Co$_2$Ni$_4$Al$_9$ (R3) was studied in MEAM (force field), where its volume equals 13.9 Å^3/atom. face-centered cubic nickel was studied in DFT-PBEsol, where its volume equals 10.4 Å^3/atom. When Ni (Fm-3m) is measured, the volume is 10.94 Å³/atom (diffraction). Within MACE-MPA-0 (machine-learned potential), Ga$_3$AlSb$_3$As (Amm2) is found to have a volume of 28.4 Å^3/atom. Ba$_4$Si$_5$Ge$_3$ (R3) was studied in DFT-PBEsol, where its volume equals 25.8 Å^3/atom. CdHg$_3$As$_8$ (C222) was studied in DFT-PBEsol, where its volume equals 25.1 Å^3/atom. Within MACE-MPA-0 (machine-learned potential), fergusonite terbium orthotantalate is found to have a volume of 12.7 Å^3/atom. Within MS0, AgSbTe (C2/m) is found to have a volume of 27.9 Å^3/atom. Mg$_2$Pt$_5$As$_2$ (P4/mmm) was studied in DFT-r2SCAN, where its volume equals 16.7 Å^3/atom. Within DFT-HSE06, Mg2CdAg3Cu2 (C222) is found to have a volume of 16.9 Å^3/atom. Sc2PSe (Pmmn) was studied in DFT-HSE06, where its volume equals 19.4 Å^3/atom. Within PET-OMat-S (machine-learned potential), FeCoSi (P-62m) is found to have a volume of 11.5 Å^3/atom. V$_8$Ga$_4$B$_3$C (R3m) was studied in DFT-r2SCAN, where its volume equals 12.2 Å^3/atom. reidite (zirconium(IV) silicate) (I4$_1$/a) was studied in DFT-PBEsol, where its volume equals 9.8 Å^3/atom. When it is measured, the volume is 10.09 Å³/atom (diffraction). Within DFT-r2SCAN, LiAgAl$_2$S$_4$ (I$\bar{4}$) is found to have a volume of 20.5 Å^3/atom. Within PET-OMat-S (machine-learned potential), Fe$_4$NiAl$_3$ (Cmmm) is found to have a volume of 11.6 Å^3/atom. Within PET-MAD-S 1.6+D3(BJ) (machine-learned potential), CuAg$_3$Cd$_2$Ge$_2$Se$_4$Te$_4$ (P1) is found to have a volume of 27.7 Å^3/atom. Mg$_2$TiAu$_3$ (P4/mmm) was studied in DFT-PBEsol, where its volume equals 17.1 Å^3/atom. Ra$_2$GeO$_4$ (I4/mmm) was studied in DFT-PBEsol, where its volume equals 15.7 Å^3/atom. Sc3RuAl3Sn2 (P-62m) was studied in SevenNet-l3i5 (machine-learned potential), where its volume equals 19.5 Å^3/atom. Within DFT-PBEsol, EuRu$_2$Si$_2$ (I4/mmm) is found to have a volume of 16.9 Å^3/atom. Within PET-OMat-S (machine-learned potential), InBiSe2 (R-3m) is found to have a volume of 29.5 Å^3/atom. BaAuGa$_2$ (R$\bar{3}$m) was studied in DFT-r2SCAN, where its volume equals 25.5 Å^3/atom. Within PET-MAD-S 1.6 (machine-learned potential), MgHg$_4$STe$_4$ (Cm) is found to have a volume of 33.3 Å^3/atom. Within DFT-r2SCAN, MgCu$_2$GeSe$_4$ (I$\bar{4}$2m) is found to have a volume of 22.6 Å^3/atom.